{"compound": "SnTe2 (tin telluride)", "space_group": "#141", "system": "neutral copper interstitial, 24-atom supercell", "method": "rev-vdW-DF2", "average DOS within approximately ±0.4 eV of the Fermi level [states/eV per atom]": 0.645}
{"compound": "PbSe (lead selenide)", "system": "thin (001)-oriented layer, approximately 9 Å thick, with Sr on the outermost Pb sites", "method": "DFT-HSE06", "calculated minimum vertical band gap [eV]": 1.812}
{"compound": "Ga2SeS", "space_group": "R3m", "method": "r2SCAN+D3(BJ)", "unit-cell parameter a [Å]": 3.668, "unit cell dimension c [Å]": 47.29}
{"compound": "ZrSeTe", "space_group": "#156", "system": "neutral selenium vacancy, 27-atom supercell", "method": "PBE+D3(BJ)", "mean outward relaxation of the nearest neighbours around the defect [Å]": 0.292, "displacement d_max of the most displaced host atom [Å]": 0.293}
{"compound": "RuNiGe2 (ruthenium nickel germanide)", "space_group": "#26", "method": "MACE-MPA-0 (machine-learned potential)", "volume [Å^3/atom]": 14}
{"compound": "TaPbSe2", "space_group": "P-6m2", "method": "DFT (LDA)", "remark": "doubtful", "average DOS within approximately ±0.4 eV of the Fermi level [states/eV per atom]": 0.337}
{"compound": "LaCuSb2 (lanthanum copper antimonide)", "space_group": "#129", "method": "DFT-PBEsol", "average DOS within approximately ±0.2 eV of the Fermi level [states/eV per atom]": 0.306}
{"compound": "Ta5Si3", "space_group": "Fmmm", "system": "neutral Si vacancy (10-fold site), 32-atom cell", "method": "DFT (LDA)", "average DOS within approximately ±0.4 eV of the Fermi level [states/eV per atom]": 0.371}
{"compound": "Li-Cu compound LiCu3", "space_group": "#221", "method": "DFT-PBE", "calculated E_g [eV]": 0.0}
{"compound": "delafossite LuAgO2", "system": "sodium substituting for silver, 1 out of 7", "method": "DFT-r2SCAN", "calculated largest energy gap near the Fermi level [eV]": 2.689, "calculated occupied-unoccupied gap [eV]": 2.689}
{"compound": "Ga2YInAl2N6", "space_group": "#8", "method": "optB88-vdW", "volume [Å^3/atom]": 11}
{"compound": "LaY2AlO6", "space_group": "R3", "system": "Sr substituting for Y (site 1 of 2), 1 in 6", "method": "DFT-r2SCAN", "energy of substitution [eV]": 4.6}
{"compound": "WMoN2", "space_group": "Pmc21", "system": "neutral N vacancy (next to 2 Mo and 4 W), 32-atom cell, from the pure elements", "method": "DFT-PBEsol", "formation enthalpy [eV]": 1.9}
{"compound": "TiSe2", "space_group": "C2/m", "method": "PBE+D3(BJ)", "volume [Å^3/atom]": 21, "measured": "TiSe2 (P-3m1): volume 21.60 Å³/atom (diffraction)"}
{"compound": "body-centered cubic Nb", "system": "(001) face, thickness t = 6.6 Å", "method": "DFT-PBEsol", "average DOS within approximately ±0.2 eV of the Fermi level [states/eV per atom]": 1.837}
{"compound": "Ga3As2Sb", "space_group": "#44", "system": "(010) face, thickness t = 18.5 Å", "method": "HSE06@PBE", "calculated E_g [eV]": 1.1}
{"compound": "LaYTe6 (lanthanum yttrium telluride)", "space_group": "#38", "system": "two-dimensional crystal, thickness of 2 layers", "method": "PBE+D3(BJ)", "average DOS within approximately ±0.2 eV of the Fermi level [states/eV per atom]": 0.237}
{"compound": "NaLiC2", "space_group": "Imm2", "system": "(100) surface, 4.1 Å film", "method": "DFT-PBE", "surface energy γ [J/m2]": 0.2}
{"compound": "ZnO (zinc oxide)", "space_group": "#44", "system": "neutral zinc vacancy, -4.5% biaxial strain in the (110) plane, 32-atom supercell", "method": "DFT-PBEsol", "remark": "doubtful: the moment doesn't fit the electron count, so bands are partly filled on this k-mesh", "net spin magnetisation per cell [Bohr magnetons]": 0.863, "largest local magnetic moment (spin contribution) [Bohr magnetons]": 0.123}
{"compound": "CuInF4 (copper indium fluoride)", "space_group": "#12", "system": "germanium substituting for indium, 1 out of 5", "method": "RPBE", "remark": "doubtful: it includes the strain energy of another functional's geometry", "energy of substitution [eV]": 0.5}
{"compound": "Si5C", "space_group": "#119", "system": "phosphorus substituting for silicon (site 2 of 3), 1 out of 45", "method": "GFN1-xTB (tight binding)", "average DOS within approximately ±0.4 eV of the Fermi level [states/eV per atom]": 0.124}
{"compound": "Nb-Ag compound Nb3Ag", "space_group": "#10", "system": "neutral antisite silver on the niobium sublattice (site 1 of 2), 32-atom cell, Nb-rich growth conditions", "method": "DFT-PBEsol", "formation enthalpy [eV]": 0.3}
{"compound": "CsErSe3S", "space_group": "#39", "method": "DFT-PBEsol", "remark": "not the ground state", "average S nearest-neighbor distance [Å]": 2.266}
{"compound": "PaSb2 (protactinium antimonide)", "system": "thin (100)-oriented layer, approximately 9 Å thick, with As on the outermost Sb sites", "method": "DFT-PBEsol", "E_vac − E_CBM [eV]": 4.2}
{"compound": "Au-Pb compound Au2Pb", "space_group": "#141", "method": "r2SCANh", "calculated E_g [eV]": 0.0, "measured": "Au2Pb (Fd-3m): band gap 0 eV (a metal, no gap)"}
{"compound": "Ba2CuScO4", "space_group": "P4/mmm", "system": "neutral Sc interstitial, 32-atom cell, from the pure elements", "method": "SevenNet-l3i5 (machine-learned potential)", "formation enthalpy [eV]": 1.2}
{"compound": "Pd-Ni compound PdNi3", "space_group": "#47", "system": "(110) face, thickness t = 6.2 Å", "method": "DFT-PBEsol", "average DOS within approximately ±0.2 eV of the Fermi level [states/eV per atom]": 1.817, "spin polarisation near the Fermi level [%]": -82.88, "largest local magnetic moment (spin contribution) [Bohr magnetons]": 0.785}
{"compound": "MgS (magnesium sulfide)", "space_group": "#186", "system": "(10-10) face, thickness t = 3.5 Å", "method": "RPBE", "remark": "doubtful: it includes the strain energy of another functional's geometry", "surface energy γ [J/m2]": 0.4}
{"compound": "NiClI", "space_group": "#160", "system": "two-dimensional crystal, 1 monolayer", "method": "DFT-HSE06", "calculated E_g [eV]": 2.1}
{"compound": "Pb4TeSSe2", "space_group": "#99", "system": "(110) face, thickness t = 9.2 Å", "method": "DFT-r2SCAN", "remark": "doubtful: it includes the strain energy of another functional's geometry", "surface energy γ [J/m2]": 0.2}
{"compound": "Ga2S2Te", "space_group": "#109", "system": "(100) face, thickness t = 7.2 Å", "method": "DFT-PBE", "surface energy γ [J/m2]": 0.3}
{"compound": "stishovite (SiO2)", "system": "(101) face, thickness t = 6.8 Å", "method": "DFT-PBEsol", "E_vac − E_CBM [eV]": 2.7, "measured": "SiO2 (amorphous): electron affinity 0.9 eV (300 K, approximate)"}